According to DFT (r2SCAN), intermetallic ZrOs (No. 221) has a calculated bandgap of 0.00 eV. Experiment gives it a band gap of 0 eV (a metal, no gap).

According to hybrid DFT (HSE06), a random alloy of LuV0.5As0.5O4 (I41/amd) has a calculated bandgap of 4.99 eV.

At the hybrid DFT (HSE06) level, a chemically disordered alloy of SnSSe (Se fraction 0.25) (No. 62) shows a calculated bandgap of 1.16 eV. Experimentally, SnS0.75Se0.25 (alloy, orthorhombic, Pnma) has a smallest direct gap of 1.2 eV (film, UV-Vis transmission).

According to hybrid DFT (HSE06), a chemically disordered alloy of YDyO3 (No. 206) (remark: 4f levels left out) has a calculated bandgap of 5.57 eV.

At the hybrid DFT (HSE06) level, a chemically disordered alloy of CaCo0.5Mg0.5Si2O6 (No. 15) shows a calculated bandgap of 4.78 eV.

According to r2SCAN+rVV10, the gold fluoride Au3F8 (No. 14) has a calculated bandgap of 1.16 eV.

At the DFT (r2SCAN) level, the titanium aluminum oxide Ti2AlO (No. 194) shows a calculated bandgap of 0.00 eV.

According to hybrid DFT (HSE06), a random alloy of Zn0.867Pd0.133S (F-43m) has a calculated bandgap of 0.84 eV.

At the hybrid DFT (HSE06) level, a chemically disordered alloy of Ca0.375La0.625VO3 (No. 62) shows a calculated bandgap of 1.54 eV.

According to hybrid DFT (HSE06), a chemically disordered alloy of Cu0.1Ag0.9GaTe2 (No. 122) has a calculated bandgap of 1.24 eV.

According to hybrid DFT (HSE06), a chemically disordered alloy of Sc0.1In0.9NbO4 (No. 13) has a calculated bandgap of 4.83 eV.

According to hybrid DFT (HSE06), a random alloy of La3Ir0.75Nb0.25O7 (Cmcm) has a calculated bandgap of 1.75 eV.